SnZrBa2O6 in P4/mmm, no. 123 (+2.4% biaxial strain in the (001) plane) was studied in GGA-PBEsol, where its computed min. direct gap equals 2.431 eV. Experimentally, unstrained BaZr0.5Sn0.5O3 (alloy, Pm-3m) has a band gap of 4.2 eV (UV-vis diffuse reflectance at room temperature).
antiperovskite ZnCNi3 was studied in MACE-MPA-0 (machine-learned potential) (remark: without LO-TO splitting), where its highest Γ-point phonon frequency equals 531 cm⁻¹.
AlSbO4 in P3_121, no. 152 was studied in SevenNet-0 (machine-learned potential), where its V/N equals 16.2 Å3/atom.
Within r²SCAN, ordered YIn0.5Ga0.5O3 in R3, no. 146 (at 12 GPa) is found to have an electron effective mass m* of 0.38 m₀.
Hf2Al2O7 in C2/m, no. 12 was studied in GGA-PBEsol, where its ΔH_f equals -3.17 eV per atom.
Within GGA-PBE, W3ZrSi4 in Pmm2, no. 25 (remark: doubtful: it includes the strain energy of another functional's geometry) is found to have a ΔH_f of -0.12 eV per atom.
ordered Cd0.5Hg0.5S0.5Te0.5 in R3m, no. 160 (+3% biaxial strain in the (0001) plane) was studied in PET-OMAD-S (machine-learned potential), where its energy difference ΔE with respect to the unstrained lattice equals 12.62 meV atom⁻¹ and its average in-plane normal stress (+ tensile, − compressive) equals 2.172 GPa.
Within rSCAN, B20 MnSi in P2_13, no. 198 is found to have a computed band gap of 0.00 eV. As measured, it has a band gap of 0 eV (a metal, no gap).
Within GGA-PBE, SnSi5C3Ge3 in P3m1, no. 156 (-1% uniaxial strain along [0001]) is found to have an electronic DOS in a window of about ±0.4 eV centered on the Fermi energy of 0.122 states/eV per atom, an energy difference ΔE with respect to the unstrained lattice of 1.344 meV atom⁻¹ and a tension-positive uniaxial stress of -2.528 GPa.
ScGaMgO4 in R3m was studied in MACE-MPA-0 (machine-learned potential), where its compression modulus equals 153 GPa.
Pb2CGe in R3m was studied in PET-OMAD-S (machine-learned potential), where its lowest optical phonon frequency at Γ (imaginary shown as negative) equals 37.80 cm⁻¹.
Within PET-OMat-S (machine-learned potential), CoFeO2 in P4/mmm, no. 123 (+1.5% biaxial strain in the (001) plane, other dimensions held) (remark: not the ground state) is found to have an energy difference ΔE with respect to the unstrained lattice of 4.086 meV atom⁻¹ and an average in-plane normal stress (+ tensile, − compressive) of 4.097 GPa.
Within B3LYP, VY2PO8 in I-4m2, no. 119 (-1% biaxial strain in the (001) plane) is found to have a computed band gap of 4.87 eV.
ordered Ga0.8Al0.2P0.2As0.8 in R3m, no. 160 was studied in SevenNet-0 (machine-learned potential), where its ΔH_f equals -0.39 eV per atom.
Within GGA-PBEsol, Cu2GaAlO4 in P-3m1 (+2.4% biaxial strain in the (10-10) plane) is found to have a unit-cell edge length c of 11.62 Å, a crystallographic density D_x of 5.566 g/cm3, a mean nearest-neighbour distance of 1.901 Å, a shortest Ga–X distance (X in the first shell) of 1.969 Å, a longest Ga bond length in the first coordination shell of 2.004 Å and a relative change in the (10-10) interplanar spacing of -1.559 %.
jadeite (AlNaSi2O6) (-1.5% biaxial strain in the (001) plane) was studied in PET-OMat-S+D3(BJ) (machine-learned potential), where its V/N equals 9.9 Å3/atom. Experimentally, unstrained AlNaSi2O6 (C2/c) has a volume of 10.05 Å³/atom (268 K, diffraction).
Pd5PtFeMn in Pmmm, no. 47 was studied in LAK, where its electronic DOS in a window of about ±0.2 eV centered on the Fermi energy equals 0.543 states/eV per atom, its spin polarization near the Fermi level equals -47.12 % and its largest local spin magnetic moment μ_spin equals 4.120 μ_B.
Within SevenNet-l3i5 (machine-learned potential), TiIrNi2Si4 in Pm is found to have a lowest optical phonon frequency at Γ (imaginary shown as negative) of 96.05 cm⁻¹.
ZrOS in P2_13, no. 198 (+1.5% biaxial strain in the (001) plane) was studied in GGA-PBEsol, where its electron effective mass m* equals 0.95 m₀.
MnPdFe2 in P3m1, no. 156 was studied in GGA-PBEsol (remark: not the ground state; doubtful), where its crystallographic density D_x equals 9.906 g/cm3, its mean nearest-neighbour distance equals 2.417 Å, its a-axis lattice constant equals 2.553 Å, its unit-cell edge length c equals 8.106 Å and its average nearest-neighbor distance at the 12-coordinate Mn site equals 2.517 Å.
Within PET-OMat-S (machine-learned potential), PbAgPt in Imma, no. 74 (+2.25% shear strain between [010] and [100]) is found to have an energy difference ΔE with respect to the unstrained lattice of 0.523 meV atom⁻¹ and a tangential stress of 0.383 GPa.
Within rev-vdW-DF2, Pb2BaC2O6F2 in R-3m, no. 166 (-2.25% biaxial strain in the (10-10) plane) is found to have an a-axis lattice constant of 5.245 Å, a unit-cell edge length c of 22.71 Å, a crystallographic density D_x of 6.676 g/cm3, a mean nearest-neighbour distance of 1.707 Å, a shortest C–X distance (X in the first shell) of 1.296 Å and a longest C bond length in the first coordination shell of 1.302 Å. In experiments on unstrained Pb2BaC2O6F2 (R-3m), a = 5.186, c = 23.488 Å (293 K, diffraction).
FeSb2 in I4/mcm (-1% uniaxial strain along [001]) was studied in GGA-PBEsol, where its computed band gap equals 0.00 eV. Experimentally, unstrained FeSb2 (Pnnm) has a band gap of 0.03 eV (single crystal, thermally activated resistivity).
Within r²SCAN, LiPCrO4 in Pnma, no. 62 is found to have a net magnetization of 0.00 Bohr magnetons per atom.